DFT results

YIrZn2 in Pnma, orthorhombic was studied in DFT-r2SCAN, where its nearest neighbours (Ir–Zn) equals 2.55 Å and its nearest neighbours (Y–Ir) equals 2.78 Å.
TmMoO4F in P21/c, monoclinic was studied in DFT-r2SCAN, where its electron density of states mass equals 6.6 m_e, its effective density of conduction states at 300 K equals 4.2e+20 per cm³, its distance to the next conduction band equals 0.00 eV, its hole mass equals 3.2 m_e, its hole density of states mass equals 4.2 m_e and its effective density of valence states at 300 K equals 2.2e+20 per cm³.
C10H8B2N4F4 in C2/m was studied in r2SCAN+rVV10, where its shear modulus equals 6.7 GPa, its Young's modulus equals 17.7 GPa, its Poisson ratio equals 0.31, its density equals 1.78 g/cm³, its hydrostatic bulk modulus equals 14.4 GPa and its universal anisotropy index equals 10.
Within DFT-r2SCAN, Sc4InGeN2 in P-6m2 is found to have an energy of formation of -1.39 eV/atom.
Hf2CBrCl in P3m1, trigonal was studied in r2SCAN+rVV10, where its computed band gap equals 0.00 eV.
LaPdAu in Cmcm was studied in DFT-r2SCAN, where its volume equals 23.0 Å³/atom.
Ti2FeNiPd2Al2 in P-4m2, tetragonal was studied in DFT-r2SCAN, where its field gradient Vzz (Al) equals -0.29 ×10²¹ V/m², its field gradient's asymmetry (Al) equals 0.82, its quadrupole coupling size (Al) equals 1.03 MHz and its highest NQR line (Al) equals 0.281 MHz.
Within DFT-HSE06, RbAuCl4 in C2/c, monoclinic is found to have a computed band gap of 3.18 eV. When it is measured, the optical gap is 2.37 eV (layered ABX4 type, monoclinic, powder absorption spectroscopy).
Mn3Pd20P6 in Fm-3m, cubic was studied in DFT-r2SCAN, where its mean Bader basin volume (Mn) equals 12.9 Å³, its mean Bader basin volume (Pd) equals 16.1 Å³ and its mean Bader basin volume (P) equals 11.8 Å³.
Within DFT-r2SCAN, MoSi in Cmcm, orthorhombic is found to have a shear modulus of 124 GPa, a Young's modulus of 314 GPa, a Poisson ratio of 0.27, a density of 7.34 g/cm³, a hydrostatic bulk modulus of 221 GPa and a universal anisotropy index of 0.37.
Na6TlSb4 in C2/c, monoclinic was studied in r2SCAN+rVV10, where its permittivity at 633 nm (ε1) equals 4.2 and its permittivity at 633 nm (ε2) equals 13.
Within r2SCAN+rVV10, C12H16FeN6O2S2 in P-1, triclinic is found to have a mean electron mass of 2.30 m_e.
Within DFT-r2SCAN, Y2MgRu in Pnma is found to have a mean Bader charge (Y) of 1.35 e, a mean Bader charge (Mg) of 0.50 e and a mean Bader charge (Ru) of -3.19 e.
CeCl3·7H2O in P-1, triclinic was studied in r2SCAN+rVV10, where its computed least direct gap equals 1.04 eV.
Within DFT-r2SCAN, Zr(SO4)2 in Pnma is found to have an elastic constant (C11) of 136 GPa, an elastic constant (C12) of 56.8 GPa, an elastic constant (C13) of 55.6 GPa, an elastic constant (C22) of 155 GPa, an elastic constant (C23) of 51.6 GPa and an elastic constant (C33) of 127 GPa.
K2ReI6 in P21/c was studied in r2SCAN+rVV10, where its hole mass (along b) equals 2.0 m_e, its hole mass (along a) equals 2.4 m_e and its hole mass (normal to the ab plane) equals 40 m_e.